formula; symmetry; case; method; V/N [Å^3/atom]; expt.
LiBiO2; Fdd2; -; optB86b-vdW; 13.6; LiBiO2 (Ibam): volume = 14.51 Å³/atom (diffraction)
hexagonal Ca2CuIn; P63/m; -; r2SCAN; 28.3; -
cubic IrScTe; F-43m; -; r2SCAN; 20.9; -
VO(AsO4); P4/n; -; r2SCAN+rVV10; 11.4; VO(AsO4) (P21/c): volume = 11.92 Å³/atom (298 K, diffraction)
cubic CoCu7; Fm-3m; -; r2SCAN; 11.5; -
triclinic Ge2NiO5; P-1; -; r2SCAN+U; 10.5; -
BaCoO2; C2; -; r2SCAN; 16.5; BaCoO2 (P3121): volume = 16.62 Å³/atom (diffraction)
monoclinic FeLa2Te4; P21; -; r2SCAN+rVV10; 32.5; -
rhombohedral MoO7Zn4; R3; -; r2SCAN; 17.8; -
Mn3Co2Ge5; P2/m; -; r2SCAN; 15.1; -
orthorhombic Hf2N4V; Pnma; -; r2SCAN+rVV10; 10.3; -
tetragonal Co8LaTh3; P-4m2; -; r2SCAN; 18.7; -
monoclinic La3Nb5Se13; C2/m; no spin; r2SCAN+rVV10; 23.1; -
TaPtTe3; P21/m; -; r2SCAN+rVV10; 27.1; -
triclinic La2NiS6Sn; P-1; -; r2SCAN+rVV10; 20.6; -
rhombohedral GeMn2O6W; R3; -; r2SCAN+U; 10.7; -
IrO(NO3)2; P41; -; r2SCAN+rVV10; 13.3; -
monoclinic Cu2O5V; C2/c; -; r2SCAN; 12.9; -
AlPO4; P42/mnm; -; r2SCAN; 18.1; AlPO4 (P3221): volume = 12.88 Å³/atom (298 K, diffraction)
tetragonal AsMnTl; P4/nmm; -; r2SCAN; 24.5; -
Cu3AsP; R-3m; -; r2SCAN+rVV10; 14.5; -
ReN; P63/mmc; -; r2SCAN; 10.6; -
triclinic F6OSiTi; P-1; -; r2SCAN+rVV10; 14.5; -
orthorhombic ordered Sr0.5Ca0.5GeO3; Pmn21; -; r2SCAN; 10.8; -
monoclinic Bi3Ir3O14RhZr; C2; -; r2SCAN; 12.2; -
orthorhombic GeRh3Ta; Pnma; -; r2SCAN; 14.5; -
monoclinic AuGe2RhS6; Pc; -; r2SCAN+rVV10; 20.9; -
triclinic CW9; P1; -; r2SCAN; 14.9; -
orthorhombic MgTe3Zr; Fddd; -; r2SCAN+rVV10; 30.1; -
ZrNb3Mn4Si4; Pm; -; r2SCAN; 14.7; -
LaPO4; Cmcm; no spin; r2SCAN+rVV10; 13.8; LaPO4 (P21/c): volume = 12.74 Å³/atom (diffraction)
cubic BaO6Os2; Fm-3m; -; r2SCAN; 13.1; -